Simulation summary

| Crystal | Symmetry | Functional | Result | experimental value |
|---|---|---|---|---|
| LaGeAl3 | I4mm | DFT (r2SCAN) | mass density 4.691 g/cm³; mean nearest-neighbor separation 2.727 Å; lattice constant a 4.280 Å; unit-cell parameter c 11.30 Å; Ge-site bond length averaged over the 5 nearest neighbours 2.648 Å | - |
| HfRu2Cd | P4/mmm | DFT (r2SCAN) | mass density 12.49 g/cm³; mean nearest-neighbor separation 2.773 Å; lattice constant a 4.458 Å; unit-cell parameter c 3.298 Å; Cd-site bond length averaged over the 8 nearest neighbours 2.773 Å | - |
| Ti2SSeTe2 | P3m1 | r²SCAN+D3(BJ) | mass density 5.356 g/cm³; mean nearest-neighbor separation 2.591 Å; lattice constant a 3.610 Å; unit-cell parameter c 25.38 Å; average distance from the Ti site to the atoms in its nearest-neighbour shell 2.600 Å | - |
| Ti2S3Te | Pmn21 | rVV10 | mass density 3.920 g/cm³; mean nearest-neighbor separation 2.492 Å; lattice constant a 3.466 Å; lattice constant b 6.123 Å; unit-cell parameter c 12.76 Å; Ti-site bond length averaged over the 6 nearest neighbours 2.536 Å | - |
| strontium orthoplumbate (Sr2PbO4) | Pbam | DFT (r2SCAN) | mass density 6.754 g/cm³; mean nearest-neighbor separation 2.284 Å; lattice constant a 6.169 Å; lattice constant b 10.13 Å; unit-cell parameter c 3.513 Å; Pb-site bond length averaged over the 6 nearest neighbours 2.237 Å | a = 6.159, b = 10.078, c = 3.502 Å (orthorhombic Pbam, single crystal, single-crystal X-ray diffraction, on the paper's own axes) |
| MgCdS2 | P3m1 | DFT (r2SCAN) | mass density 3.472 g/cm³; mean nearest-neighbor separation 2.474 Å; lattice constant a 4.091 Å; unit-cell parameter c 6.628 Å; minimum nearest-neighbour distance for Cd 2.531 Å | - |
| barium triselenide (BaSe3) | P-421m | DFT (PBEsol) | mass density 5.771 g/cm³; mean nearest-neighbor separation 2.627 Å; lattice constant a 7.218 Å; unit-cell parameter c 4.134 Å; average distance from the Se site to the atoms in its nearest-neighbour shell 2.877 Å | density = 5.52 g/cm³ (BaS3 type, X-ray powder diffraction), a = 7.28, c = 4.25 Å (BaS3 type, X-ray powder diffraction) |
| Sc2TiZn | P4/mmm | DFT (r2SCAN) | mass density 4.293 g/cm³; mean nearest-neighbor separation 2.942 Å; lattice constant a 3.161 Å; unit-cell parameter c 7.867 Å; Ti-site bond length averaged over the 12 nearest neighbours 3.088 Å | - |